Calculated properties

When Ag3CrF7 [Cm] (on the lattice of Ag3TiF7) is calculated with HSE06 hybrid DFT (remark: doubtful), the calculated band gap is 1.19 eV.
We ran HSE06 hybrid DFT on C₆H₂₈N₆S₆Sn₂ [No. 2] and found that its calculated band gap is 3.97 eV.
We ran r2SCAN meta-GGA on a sheet of CdI2 and found that its calculated band gap is 2.92 eV.
When Ti₄IrRh₃As₄ [No. 215] (same cell size and shape as Hf₄IrRh₃As₄) is calculated with rSCAN, the calculated band gap is 1.01 eV.
We ran B3PW91 on GaAlBAs2P [P1] and found that its calculated band gap is 1.74 eV.
When Hf₃Mn₂Ag [No. 123] (pressurized to 10 GPa) is calculated with OFR2, the calculated band gap is 0.00 eV.
We ran HSE06 hybrid DFT on InGa₃As₃Sb [No. 156] (same cell size and shape as InGa₃P₃Sb) and found that its calculated band gap is 0.45 eV.
When C11b NbSi₂ (shear strain of +2.25% between the [100] and [001] directions) is calculated with MGGAC, the calculated band gap is 0.00 eV. In experiments on unstrained NbSi2 (P6222), the band gap is 0 eV (a metal, no gap).
We ran evGW0@PBEsol on Rb₂MgIBr₃ [No. 71] (pressurized to 1.5 GPa) and found that its calculated band gap is 5.87 eV.
When C₈H₁₂N₄ [No. 2] (uniaxially strained by +2.4% along [001]) is calculated with GLLB-SC, the calculated band gap is 5.09 eV.
When Au₆Sn₂Bi₃Sb [No. 38] (uniaxially strained by -1.6% along [001]) is calculated with r2SCAN meta-GGA, the calculated band gap is 0.00 eV.
When LaPdGaSi [No. 63] is calculated with HSE06 hybrid DFT, the calculated band gap is 0.00 eV.
When CuAg₂N [No. 12] (same cell size and shape as CuAg₂O) is calculated with HSE06 hybrid DFT, the calculated band gap is 0.00 eV.
We ran BEEF-vdW on Sr₂RuAgZn₆ [No. 12] and found that its calculated band gap is 0.00 eV.
When C₁₈H₁₆Cl₂N₄O₂Se₂ [No. 2] is calculated with PBE0, the calculated band gap is 3.77 eV.
When Fe₄Pt₃Pd [No. 12] is calculated with PBEsol+DMFT, the calculated band gap is 0.00 eV.
When Cu₃AsS₄ [No. 215] (+3% strain along the [001] axis, no transverse cell relaxation) is calculated with HSE06 hybrid DFT, the calculated band gap is 0.00 eV. When unstrained Cu3AsS4 (phase not stated) is measured, the band gap is 1.24 eV (298 K).
When 87R-SiC ((112̄0) in-plane biaxial strain of -1.2%) is calculated with GFN1-xTB (tight binding), the calculated band gap is 2.17 eV. Measurements on unstrained SiC (phase not stated) find a band gap of 2.3 eV (298 K, one of two polymorphs).
When ZrCo₆Ge₄Si₂ [No. 187] is calculated with DFT (PBEsol), the calculated band gap is 0.00 eV.
We ran PBEsol+D3 on C₂₆H₁₂F₆N₂S₄ [No. 2] and found that its calculated band gap is 1.44 eV.
We ran TASK on TiZr₃S₄Se₄ [No. 156] (uniaxially strained by -1% along [11̄00]) and found that its calculated band gap is 0.71 eV.
We ran WC on SrCu₂O₂ [No. 141] ((110) in-plane biaxial strain of +0.5%) and found that its calculated band gap is 1.76 eV. Experimentally, unstrained SrCu2O2 (I41/amd) has a band gap of 3.3 eV.
When Ba₁₀N₄SeS₃ [No. 1] is calculated with HSE12s+SOC, the calculated band gap is 1.50 eV.
When Ba2Mg6Si2Ge [Ima2] is calculated with HSE06 hybrid DFT, the calculated band gap is 0.00 eV.
When La₅Ga₄ [No. 12] (same cell size and shape as La₅Si₄) is calculated with HSE06 hybrid DFT, the calculated band gap is 0.00 eV.
We ran r2SCAN meta-GGA on FeCo₂Si [No. 123] (same cell size and shape as FeCo₂Ga) and found that its calculated band gap is 0.00 eV.
When CaTiIrAl [No. 129] is calculated with HSE12s, the calculated band gap is 0.00 eV.
When Rb₂LaYO₄ [No. 10] is calculated with r2SCAN meta-GGA, the calculated band gap is 3.61 eV.
We ran B3LYP on MgHCl [No. 194] (+2.25% (112̄0) biaxial strain, out-of-plane dimension fixed) and found that its calculated band gap is 4.56 eV.
We ran HSE06 hybrid DFT on Zr4Pt2NiPd [Pm] (+1.6% biaxial strain in the (001) plane) and found that its calculated band gap is 0.00 eV.
We ran PBEsol+DMFT on Cr2MoVN4 [P-6m2] (-2.25% biaxial strain in the (0001) plane, other dimensions held) and found that its calculated band gap is 0.00 eV.
When CaAl₂S₄ [No. 97] (uniaxially strained by -1.6% along [100]) is calculated with TASK, the calculated band gap is 4.70 eV. Measurements on CaAl2S4 (Fddd) find an optical gap of 4.83 eV (at 13 K, by optical absorption, on a single crystal).